ScSbFe2O6 (R3) was studied in HSE (remark: not the ground state), where its total magnetic moment per atom equals 0.80 μ_B/atom. Within HSE, BaSrCd2Zn2 (P-3m1) is found to have a theoretical band-gap energy of 0.00 eV. In2CoNiSb2 (R3m) was studied in HSE, where its theoretical band-gap energy equals 0.00 eV. Within HSE, Cd4Zn4S5Se3 (P3m1) is found to have a theoretical direct band gap of 1.598 eV. SrMgO2 (P4/nmm) was studied in rigid-ion Morse (force field) (remark: without LO-TO splitting), where its ω_max(Γ) equals 675 1/cm. Within HSE, YAgTe2 (P-3m1) is found to have an electron effective mass m* of 0.55 m_0. Mo4GeC2Sb (P-6m2) (on the lattice of Nb4GeC2Sb) was studied in GGA-PBEsol, where its DOS within ~0.2 eV of E_F equals 0.622 states/eV per atom. Within BLYP, Mn2B (dimanganese boride) (I4/mcm) is found to have a V/N of 9.1 Å³/atom. As measured, it has a volume of 9.29 Å³/atom (diffraction). NbGa3 (I4/mmm) (-0.8% uniaxial strain along [001]) was studied in GGA-PBEsol, where its elastic strain energy equals 0.794 meV/atom and its uniaxial tensile stress (negative in compression) equals -2.084 GPa. CsK4CuO2Se (P4/mmm) was studied in mBEEF, where its V/N equals 30.0 Å³/atom. Be4S3O (P-43m) was studied in SevenNet-l3i5+D3(BJ) (machine-learned potential), where its mixing energy relative to BeS and BeO in the F-43m structure equals 158.5 meV/atom. WSSe (P-3m1) was studied in rev-vdW-DF2, where its V/N equals 19.3 Å³/atom.